formula & symmetry & system & functional & remark & result & lab value \\
\hline
PbSnSeTe & R3m & under biaxial strain of -3.6% in the (0001) plane & PBE & - & E(ε) − E(0) 17.13 meV per atom; average in-plane normal stress (+ tensile, − compressive) -2.468 GPa & - \\
W3Hf5Si6Ge2 & Pmm2 & - & r²SCAN+rVV10 & - & density of states N(E) averaged over approximately EF ± 0.4 eV 0.391 states/eV per atom & - \\
PbF2 & Fm-3m & - & WC & - & calculated band-gap energy 4.34 eV & band gap 5.0 eV (CaF2 type, approximate) \\
ordered Mo0.5W0.5SSe & P-6m2 & under biaxial strain of +1.5% in the (0001) plane & PET-MAD-S 1.6+D3(BJ) (machine-learned potential) & - & E(ε) − E(0) 7.392 meV per atom; average in-plane normal stress (+ tensile, − compressive) 3.900 GPa & - \\
TiAl & P2/m & [001], [010] shear strain component = +3% & PBEsol & - & density of states N(E) averaged over approximately EF ± 0.2 eV 0.713 states/eV per atom; E(ε) − E(0) 4.331 meV per atom; shear stress 2.878 GPa & - \\
ordered SrHf0.5Zr0.5O3 & P4/mbm & under biaxial strain of +2.4% in the (001) plane & PBE & doubtful & directionally averaged hole effective mass (harmonic mean) 2.232 m_0 & - \\
Sr2Nb2O7 & Cmc21 & -0.5% biaxial strain in the (100) plane & PBEsol & - & E(ε) − E(0) 0.483 meV per atom; average in-plane normal stress (+ tensile, − compressive) -0.824 GPa & - \\
TaWCN & P3m1 & - & r²SCAN & - & ΔEf -0.46 eV atom⁻¹ & - \\
orthorhombic CrVO4 & Cmcm & under biaxial strain of +1.6% in the (010) plane & PBEsol & not the ground state & directionally averaged hole effective mass (harmonic mean) 1.782 m_0; largest local magnetic moment (spin contribution) 2.682 Bohr magnetons; E(ε) − E(0) 3.583 meV per atom; average in-plane normal stress (+ tensile, − compressive) 3.354 GPa & unstrained CrVO4 (Cmcm): ordered moment 2.1 μB (powder, for Cr, 4.2 K, low-resolution neutron diffraction) \\
Ag2Li4BiSb & P4/nmm & - & WC & - & density of states N(E) averaged over approximately EF ± 0.4 eV 0.177 states/eV per atom & - \\
Sr2TiTaO6 & P4/mmm & -1.5% [100] uniaxial strain & WC & - & V/N 12.4 Å3/atom & - \\
ordered PbS0.5Se0.5 & P4/mmm & +2.4% (001) biaxial strain, out-of-plane dimension fixed & PBE & - & calculated band-gap energy 0.52 eV & unstrained PbS0.5Se0.5 (alloy, Fm-3m): band gap 0.33 eV (300 K) \\
double perovskite Ba2MgWO6 & Fm-3m & under biaxial strain of +1.6% in the (001) plane & CHGNet 0.3.0 (machine-learned potential) & - & V/N 14.1 Å3/atom & unstrained Ba2MgWO6 (Fm-3m): volume 13.35 Å³/atom (diffraction) \\
B3Bi3N8 & P-6 & - & PET-OMAD-S (machine-learned potential) & without LO-TO splitting & highest optical phonon frequency at Γ 1069 1/cm & - \\
Ba2ScTaO6 & P4/mmm & P4/mmm-type order, 33% pairs of dissimilar atoms & PBE & doubtful: it includes the strain energy of another functional's geometry & relative energy E_rel (reference: Pmm2 ordering) 0.354 meV per atom & - \\
ordered In0.5Ga0.5S0.5Se0.5 & - & 2D sheet, under an in-plane biaxial strain of +1% & r²SCAN & doubtful & E_vac − E_VBM 6.27 eV & - \\